{"formula": "trigonal ZrRbCsF6", "sg": "#156", "xc": "PET-MAD-S 1.6 (machine-learned potential)", "formation enthalpy [eV/atom]": -3.71}
{"formula": "α-molybdenum disilicide", "xc": "PBEsol", "volume [Å³/atom]": 13.3, "expt.": "volume 13.42 Å³/atom (diffraction)"}
{"formula": "trigonal GaInPSb(11-20) surface", "sg": "#156", "case": "d_slab = 8.5 Å", "xc": "r2SCAN", "ionisation energy [eV]": 5.05}
{"formula": "orthorhombic Sn3GeO8", "sg": "#65", "case": "V(O) (q = 0) center (site 1 of 3), 24-atom host supercell", "xc": "PBE", "calculated largest spacing between adjacent energy levels near the Fermi level [eV]": 1.026, "calculated occupied-unoccupied gap [eV]": 1.026}
{"formula": "W2SeTe3", "sg": "Pm", "xc": "MACE-MPA-0 (machine-learned potential)", "remark": "doubtful: it includes the strain energy of another functional's geometry", "formation enthalpy [eV/atom]": -0.19}
{"formula": "Ca2ZnWO6", "sg": "P21/c", "xc": "PET-OMAD-S (machine-learned potential)", "incompressibility [GPa]": 149}
{"formula": "monoclinic MoWO6", "sg": "#11", "case": "N(O) center (site 2 of 6), 4.17% N-doped", "xc": "rev-vdW-DF2", "calculated largest spacing between adjacent energy levels near the Fermi level [eV]": 0.612, "calculated occupied-unoccupied gap [eV]": 0.612}
{"formula": "trigonal Al2GaPAs2", "sg": "#156", "case": "Li(i) (q = 0) center, 24-atom host supercell", "xc": "LDA", "calculated largest spacing between adjacent energy levels near the Fermi level [eV]": 1.206, "calculated occupied-unoccupied gap [eV]": 0.000}
{"formula": "SnSi4C5", "sg": "Cm", "xc": "HSE06", "calculated energy band gap [eV]": 1.15}
{"formula": "Ni2SbTe2", "sg": "P63/mmc", "case": "sheet, 2 layers", "xc": "rev-vdW-DF2", "avg. NN distance rNN [Å]": 2.576, "separation of the outermost nuclei along the surface normal [Å]": 13.07, "average interlayer spacing [Å]": 7.928}
{"formula": "AlNaSi", "case": "slab cut parallel to the (100) plane, thickness ≈ 8 Å, Tl substituted for the outermost Al", "xc": "LDA", "remark": "doubtful", "density of states within about 0.2 eV of the Fermi energy [states/eV per atom]": 0.373}
{"formula": "monoclinic SnTiSe2Te2", "sg": "#6", "case": "Sn(Ti) (q = 0) center, 24-atom host supercell", "xc": "r²SCAN+D3(BJ)", "mean outward relaxation of the nearest neighbours around the defect [Å]": 0.138, "maximum displacement of a host atom from its unrelaxed position [Å]": 0.208}
{"formula": "wurtzite MgO", "sg": "P63mc", "case": "(11-20) surface, 16.5 Å film", "xc": "PBEsol", "ionisation energy [eV]": 5.70, "expt.": "MgO (Fm-3m): ionisation energy 9.1 eV (UPS)"}
{"formula": "monoclinic GaAl2Li3O6", "sg": "#12", "xc": "r²SCAN+D4", "volume [Å³/atom]": 8.2}
{"formula": "Ga8Se5S3", "case": "V(Ga) (q = 0) center (site 1 of 8) in a sheet, 32-atom host supercell", "xc": "PBEsol+D3(BJ)", "remark": "doubtful", "work function φ [eV]": 5.91}
{"formula": "hexagonal MoSeTe", "sg": "#186", "xc": "rVV10", "volume [Å³/atom]": 23.8}